Computed values

According to r2SCAN, scheelite-type barium tungstate ((001) in-plane biaxial strain of +3%) (remark: without LO-TO splitting) has a maximum zone-center phonon frequency (no LO-TO splitting) of 929 cm-1. In the lab, unstrained BaWO4 (scheelite, tetragonal, I41/a) shows a highest zone-centre phonon of 924 cm⁻¹ (powder, Raman). According to r2SCAN, Pd₂PtMg [P4/mmm, no. 123] ((001) in-plane biaxial strain of +1%) (remark: without LO-TO splitting) has a maximum zone-center phonon frequency (no LO-TO splitting) of 259 cm-1. At the PBEsol level, 1T-palladium diselenide [P3̄m1, no. 164] (pressurized to 20 GPa) (remark: without LO-TO splitting) shows a maximum zone-center phonon frequency (no LO-TO splitting) of 267 cm-1. In experiments on PdSe2 (orthorhombic puckered pentagonal layered, Pbca) at ambient pressure, the highest zone-centre phonon is 271.5 cm⁻¹ (300 K, Raman). According to PBEsol, Fe3Ge [Fm-3m] (-2.4% uniaxial strain along [111]) (remark: without LO-TO splitting) has a maximum zone-center phonon frequency (no LO-TO splitting) of 296 cm-1. According to HISS, Mg₄CsPAs₂ [P4/mmm, no. 123] (pressurized to 4.5 GPa) (remark: without LO-TO splitting) has a maximum zone-center phonon frequency (no LO-TO splitting) of 352 cm-1. At the r²SCAN+D3(BJ) level, Ba₄SbTe₂Cl [I4/mmm, no. 139] (remark: without LO-TO splitting) shows a maximum zone-center phonon frequency (no LO-TO splitting) of 115 cm-1. According to HSE06, wurtzite CdS [P63mc] (-1.5% uniaxial strain along [1-100]) (remark: without LO-TO splitting) has a maximum zone-center phonon frequency (no LO-TO splitting) of 297 cm-1. In the lab, CdS (F-43m) shows a highest zone-centre phonon of 246 cm⁻¹ (film, 4.1 nm, 100 K, in situ resonant Raman). According to r2SCAN, Al₂TlIn₂Sb₅ [Imm2, no. 44] (pressurized to 1.5 GPa) (remark: without LO-TO splitting) has a maximum zone-center phonon frequency (no LO-TO splitting) of 319 cm-1.